DFT results

| formula | space group | case | theory | atomic volume [A^3/atom] | measured |
|---|---|---|---|---|---|
| cesium copper cadmium sulfide Cs4Cu2Cd5S8 | Pban, No. 50 | - | r2SCAN meta-GGA | 28.5 | - |
| copper iron oxide CuFeO2 | Pna2_1, No. 33 | - | r2SCAN+U | 11.9 | CuFeO2 (R-3m): volume 11.41 Å³/atom (diffraction) |
| RhPTe | Pbca | - | r2SCAN meta-GGA | 19.0 | - |
| Zn2PdO3 | P-4m2 | - | r2SCAN meta-GGA | 12.1 | - |
| Rh-Zn-Ga compound Rh4Zn2Ga3 | I4/mmm, No. 139 | - | r2SCAN meta-GGA | 13.5 | - |
| Ti3TaFe8AlSi3 | Pm-3m | - | r2SCAN meta-GGA | 11.6 | - |
| 1T-TaSe2 | - | - | DFT-LDA | 20.4 | TaSe2 (P63/mmc): volume 21.75 Å³/atom (diffraction) |
| RbBa4Zr4N8F | P4/nmm, No. 129 | - | r2SCAN meta-GGA | 18.9 | - |
| hafnium molybdenum sulfide HfMo6S8 | P1, No. 1 | - | r2SCAN meta-GGA | 18.4 | - |
| CsDySb2Te5 | Pnma, No. 62 | - | r2SCAN+rVV10 | 37.3 | - |
| silver iron platinum oxide AgFePt2O6 | C2/m, No. 12 | - | r2SCAN+U | 14.5 | - |
| La8Mg2P3S6 | P-3m1, No. 164 | - | r2SCAN+rVV10 | 26.1 | - |
| Li2Cd3GeTe3SeS2 | P1, No. 1 | - | r2SCAN+rVV10 | 26.6 | - |
| indium tungsten oxide InWO4 | Pmn2_1, No. 31 | nonmagnetic calculation | r2SCAN meta-GGA | 17.3 | - |
| calcium zirconium sulfide CaZr3S6 | C2/m, No. 12 | - | r2SCAN+rVV10 | 22.7 | - |
| PbGdFeTiO6 | P21 | - | r2SCAN meta-GGA | 11.9 | - |